DFT results

In the lab, LiAlO2 (P41212) shows a volume of 10.43 Å³/atom (345 K, diffraction). When LiAlO2 in P63mc is calculated with r2SCAN0, the atomic volume is 7.9 Å^3/atom.
When AlMg2RbSe4 in I-42m is calculated with r2SCAN, the atomic volume is 27.4 Å^3/atom.
We ran r2SCAN+U on Co4Mn11O24 in Cm and found that its atomic volume is 10.3 Å^3/atom.
As measured, F4InLi (Pbcn) has a volume of 11.54 Å³/atom (diffraction). When F4InLi in Pbcn is calculated with r2SCAN, the atomic volume is 11.5 Å^3/atom.
We ran r2SCAN+U on MnSO3·H2O in Ama2 and found that its atomic volume is 11.5 Å^3/atom.
When Co4LuMn in F-43m is calculated with r2SCAN, the atomic volume is 13.5 Å^3/atom.
In the lab, AgInSe2 (I-42d) shows a volume of 27.27 Å³/atom (diffraction). We ran r2SCAN+rVV10 on CuAu-ordered AgInSe2 and found that its atomic volume is 27.5 Å^3/atom.
When sulvanite-type Cu3S4Ta is calculated with r2SCAN+rVV10, the atomic volume is 20.2 Å^3/atom.
When Cl8MnNa2Ni2 in C2/m is calculated with r2SCAN+U, the atomic volume is 22.6 Å^3/atom.
When CLuMoS in P63mc is calculated with PBE, the atomic volume is 14.5 Å^3/atom.
We ran HSE06 on PtO(OH) in Pmn21 and found that its atomic volume is 9.6 Å^3/atom.
When CsFeO2 in P41212 is calculated with PBE, the atomic volume is 18.9 Å^3/atom.
We ran r2SCAN+rVV10 on SiPN3 in Cc and found that its atomic volume is 11.1 Å^3/atom.
In experiments on F2Pb (Fm-3m), the volume is 17.46 Å³/atom (diffraction). When F2Pb in I4/mmm is calculated with PBE, the atomic volume is 15.3 Å^3/atom.
We ran r2SCANh on B2CdO4 in Pca21 and found that its atomic volume is 10.6 Å^3/atom.
When Cu8K3S6 (C2/m) is measured, the volume is 18.72 Å³/atom (diffraction). When Cu8K3S6 in C2/m is calculated with r2SCAN, the atomic volume is 18.3 Å^3/atom.
We ran r2SCAN on NaP2ScSe6 in P2/c and found that its atomic volume is 27.1 Å^3/atom.
When Ba3Sc4O9 in R-3m is calculated with r2SCAN, the atomic volume is 14.4 Å^3/atom.
When Li2ZnO2 in Cc is calculated with r2SCAN, the atomic volume is 9.3 Å^3/atom.
When CrInO3 in Pnma is calculated with r2SCAN+U, the atomic volume is 10.5 Å^3/atom.
When H3KNi in Pm-3m is calculated with PBE, the atomic volume is 9.7 Å^3/atom.
When Li3Te in Fm-3m is calculated with PBE, the atomic volume is 20.0 Å^3/atom.
We ran r2SCAN+rVV10 on CuGaSe4Zn2 in P2221 and found that its atomic volume is 22.0 Å^3/atom.
Measurements on CuCr2S4 (Fd-3m) find a volume of 16.91 Å³/atom (diffraction). We ran PBE on CuCr2S4 in C2/m and found that its atomic volume is 16.1 Å^3/atom.